DFT results

* La8Ru3Ir2 (C2/m): DFT (r2SCAN) density 7.64 g/cm^3, energy relative to competing phases 36 meV atom⁻¹, energy of cohesion 5.40 eV/atom, DOS at E_F 0.34 per eV per atom
* C14 Mn2Nb: r2SCAN+DMFT at 600 K with a fixed double counting visible light transmittance of a 10 nm metal film (DMFT) 12 %, energy gap of the paramagnetic phase in the DMFT optical-response calculation 0.0 eV, optical spectral weight ratio SW_DMFT/SW_band (0.5 eV cutoff) 93 %, DMFT absorption coefficient at 5000 nm 30.3 per μm, DMFT reflectance at 5000 nm 85 %, flat-surface solar absorptivity calculated by DMFT 33.2 %
* F6HgMg2 (P-31m, no. 162): hybrid DFT (HSE06) theoretical minimum direct energy gap 5.76 eV
* NiTi2Zr (Cmcm, no. 63): anisotropic Eliashberg theory in r2SCAN T_c (anisotropic Eliashberg, r2SCAN, any SOC correction included) 0.0 K
* LaMoO4 (C2/c, no. 15): hybrid DFT (HSE06) theoretical band gap 1.41 eV
* AgAlSSe (I212121, no. 24): hybrid DFT (HSE06) theoretical band gap 2.71 eV
* Li2O2Pd (Immm, no. 71): strained cells' stresses (r2SCAN+rVV10) longitudinal modulus used as AMSET input 170 GPa
* C3OS4Sc8 (R-3m, no. 166): DFT (PBEsol) magnetization M 0.00 Bohr magnetons per atom
* Tl2Sn2S5 (C2/c): r2SCAN+rVV10 bulk modulus K 35 GPa
* OsSbTe (P21/c, no. 14): r2SCAN+rVV10 V/N 22.2 A^3/atom
* CuFeO3 (Cmmm): r2SCAN+U bulk modulus K 174 GPa
* LiTi3O6 (C2/m): DFT (r2SCAN) formation energy -3.16 eV/atom
* (401)-oriented O4SrZn3 surface (Cm, no. 8): DFT (r2SCAN) surface formation energy 0.86 J/m^2
* Ga2LaRh (Cmmm, no. 65): DFT (r2SCAN) density 7.60 g/cm^3, energy relative to competing phases 41 meV atom⁻¹, energy of cohesion 4.59 eV/atom, DOS at E_F 0.68 per eV per atom
* TbAl2Ge2 (P-3m1): r2SCAN+rVV10 intermediate-to-maximum principal plasma frequency ratio 1, solar absorptance α_s (flat surface) 48 %, visible light transmission (VLT) at 10 nm film thickness 28 %, −ε′/ε″ (633 nm) 0.00, reflectivity at 633 nm 43 %, polarization-dependent reflectance difference (633 nm) 0 points
* strontium nickel tungstate (I4/m, no. 87): hybrid DFT (HSE06) theoretical minimum direct energy gap 4.33 eV; vs experiment: band gap 3.3 eV (powder, UV-vis diffuse reflectance)
* FeCo3Ge (P213), double counting: fixed, bands: r2scan, kelvin: 600, wavelength: 5000: r2SCAN+DMFT at 600 K with a fixed double counting, paramagnetic, from the conductivity under 0.5 eV effective plasma frequency ω_p from the DMFT optical spectral weight below 0.5 eV 4.56 eV
* MoNb2Ru (Fm-3m, no. 225): DFT (r2SCAN) magnetization M 0.00 Bohr magnetons per atom
* tetragonal double perovskite GaO6SbSr2: DFT (r2SCAN) static dielectric constant ε_0 17.6; vs experiment: GaO6SbSr2 (tetragonal): static permittivity 12.7 (at 1 MHz)
* CrK2O3 (Cmc21, no. 36): r2SCAN+U V/N 18.2 A^3/atom
* AuGe (P63/mmc, no. 194): DFT (r2SCAN) density 11.40 g/cm^3, energy relative to competing phases 116 meV atom⁻¹, energy of cohesion 3.54 eV/atom, DOS at E_F 0.32 per eV per atom
* orthorhombic yttrium manganite: DFT (r2SCAN) magnetization M 0.00 Bohr magnetons per atom; vs experiment: YMnO3 (hexagonal, P63cm): saturation moment per atom 0.04 μB (in a saturating field, average per Mn over oxygen-deficient strained film on Al2O3 with coexisting ferromagnetic and antiferromagnetic regions, SQUID magnetometry)
* 1:2 ordered perovskite barium magnesium tantalate: r2SCANh, of the electrons alone, at long wavelengths birefringence Δn 0.022, index of refraction (n) 2.023
* orthorhombic lanthanum yttrium oxide (Pnma, no. 62): r2SCAN+rVV10 magnetization M 0.00 Bohr magnetons per atom
* BaCaPb (Pnma, no. 62): r2SCAN+rVV10 with the gap of HSE06, with independent particles film k at 248 nm 1.81, film refractive index at 248 nm 1.18
* chalcopyrite ZnGeSb2 (I-42d), (116) surface: DFT (PBEsol) surface formation energy 0.56 J/m^2
* BCuS2 (I-42d, no. 122): r2SCAN+rVV10 bulk modulus K 127 GPa
* rhombohedral perovskite lanthanum aluminate: DD-RSH-CAM with spin-orbit coupling theoretical band gap 6.34 eV; vs experiment: band gap 5.6 eV (perovskite)
* calcium thiogallate (R-3m, no. 166): r2SCAN+rVV10 formation energy -1.22 eV/atom
* Dy2N3Zr (P-3m1, no. 164): DFT (r2SCAN) formation energy -2.00 eV/atom
* InN2Ti (R-3m, no. 166): DFT (PBEsol) bulk modulus K 200 GPa
* AgAs2Ga3Se2 (P-4m2, no. 115): r2SCAN+rVV10 V/N 23.5 A^3/atom